TlCuSe (thallium copper selenide) (P4/nmm) by r2SCAN -> net spin moment 0.0 Bohr magnetons per atom
Bi3Se4Br (C2/m) by r2SCAN+rVV10 -> ΔH_f -0.5 eV per atom
AlSiTe3 (P-31m) by G₀W₀@r2SCAN (with r2SCAN's spin-orbit coupling added) -> calculated direct QP gap minus fundamental QP gap (G_0W_0, SOC included) 0.17 eV
Na3ScF6 (P21/c) by HSE06 -> calculated VBM–CBM gap 9.4 eV
Pb2Th5O12 (lead thorium oxide) (I4/mmm) by r2SCAN+rVV10 -> static relative permittivity 18
TbAgTe2 (terbium silver telluride) (P212121), temperature: 300 by Boltzmann equation in r2SCAN -> directionally averaged lattice contribution to the thermal conductivity at 300 K (DFT, r2SCAN) 0.75 W/m-K, κ_lat along the lowest-conductivity axis (T = 300 K, BTE, r²SCAN) 0.71 W/m-K, lattice thermal conductivity anisotropy ratio κ_max/κ_min at 300 K (BTE, r2SCAN) 1.08, r2SCAN Boltzmann-equation mean phonon linewidth relative to frequency at 300 K 6.4 %, off-diagonal share of the lattice thermal conductivity at 300 K from r2SCAN Boltzmann transport 26 %
Zn2InGe2As5 (C2221) by r2SCAN+rVV10 with independent particles and HSE06's gap, at long wavelengths -> Δn(ω→0) in the IPA 0.030, static refractive index in the independent-particle approximation 3.49
IrAsSe (Pmn21) by PBE with spin-orbit coupling -> DFT-PBE energy gap E_g with spin-orbit interaction 0.36 eV
NaCrFeAs2 (sodium chromium iron arsenide) (I-4m2) by r2SCAN -> density 4.93 g/cc, energy above the lowest-energy combination of other phases 89 meV/atom, cohesive energy 3.31 eV per atom, DOS(E_F) 0.43 per eV per atom
Y4NiCu3Si4 (P-6m2) by r2SCAN -> atomic volume 18 Å³ per atom
NaGeP (R3m) by r2SCAN -> calculated direct band gap 1.83 eV
BeHCl (I212121) by r2SCAN -> atomic volume 15 Å³ per atom
NO2ClF2 (P-1) by an optimally tuned hybrid (PBE-based) -> calculated smallest vertical gap minus fundamental gap at the optimally tuned hybrid level 0.09 eV, tuned percentage of short-range HF exchange 57.5 %, quadratic spread of the Wannier function used to tune the functional 1.82 Å²
HfCuSiAs (P4/nmm) by r2SCAN+rVV10, from the Fermi surface -> directionally averaged Drude plasma energy 3.58 eV
SnCSb (P-3m1) by r2SCAN+rVV10 -> atomic volume 24 Å³ per atom
Ba3GeN3H (P-6m2) by HSE06 -> calculated VBM–CBM gap 0.8 eV
PbMoO4 (lead molybdenum oxide) (I41/amd) by r2SCAN -> density 5.93 g/cc, energy above the lowest-energy combination of other phases 42 meV/atom, cohesive energy 5.23 eV per atom; vs expt.: PbMoO4 (scheelite, I41/a): density = 6.92 g/cm³
K2SnO2 (P212121) by r2SCAN -> density 3.50 g/cc, energy above the lowest-energy combination of other phases -12 meV/atom, cohesive energy 3.69 eV per atom
Sr2ScAsO6 (Fm-3m) by r2SCAN, of the electrons alone, at long wavelengths -> refraction index 2.009, n_max − n_min 0.000
LiSiON (P3m1) by r2SCAN, averaged at 300 K -> avg. m_h* 4.02 m₀
LiRuP (P4/nmm) by PBEsol -> smallest principal value of the phonon-limited resistivity tensor at 300 K 15.67 μΩ-cm, maximum-to-minimum directional resistivity ratio 6.44, Ziman resistivity ρ_e-ph at T = 77 K 2.98 μΩ-cm, phonon-limited temperature coefficient of resistivity α (300 K) 0.38 % per K, electron mean free time in the Drude model at 300 K 18.6 fs, PBEsol plasma energy 3.47 eV
Mg6AuGa2 (P-62m), pH: 7 by a Pourbaix diagram (r2SCAN, with tabulated energies of ions and oxides) -> energy above the Pourbaix hull at pH = 7 and E = 1.23 V 5.34 eV per atom, atomic fraction lost to dissolution or gas evolution at pH 7 and 1.23 V (excluding O and H) 67 %, Pilling–Bedworth ratio for the O-containing solids formed at pH 7 and 1.23 V 0.3
defect chalcopyrite CdGa2Te4 by r2SCAN's harmonic phonons, and in part a learned potential's expansion of a structure that it relaxed and DFT didn't -> zero-point renormalization of the band gap (r2SCAN phonons) -45 meV, zero-point plus thermal band-gap renormalisation at 300 K (r²SCAN phonons) -146 meV, rate of band-gap change with temperature around 300 K, using r2SCAN lattice dynamics -0.427 meV/K
Li2ZrAs2 (lithium zirconium arsenide) (P-3m1) by HSE06 -> atomic volume 18 Å³ per atom
InTe (indium telluride) (R-3m) by r2SCAN -> conduction-band effective mass 0.15 m₀; vs expt.: InTe (tetragonal, I4/mcm): electron mass = 0.09 m_e
Hf-Ti compound HfTi2 (P6/mmm) by PBEsol -> ΔH_f 0.0 eV per atom
SnP (I4mm) by r2SCAN with the coupling to phonons -> electronic specific heat coefficient γ calculated with r2SCAN 1.58 mJ/(mol K²)
GaSe (gallium selenide) (P-3m1) by r2SCAN+rVV10 -> atomic volume 25 Å³ per atom; vs expt.: GaSe (P63/mmc): volume = 24.13 Å³/atom (diffraction)
YAu2ScO4 (yttrium gold scandium oxide) (P2/m) by r2SCAN+rVV10 -> net spin moment 0.0 Bohr magnetons per atom
CuTe2 (Pa-3) by r2SCAN -> net spin moment 0.0 Bohr magnetons per atom
Ba2BiGaO6 (barium bismuth gallium oxide) (Fm-3m) by r2SCAN -> ΔH_f -2.2 eV per atom
Rb2CuRhBr6 (I4) by r2SCAN+rVV10 (remark: without LO-TO splitting) -> top zone-centre optical mode 228 cm⁻¹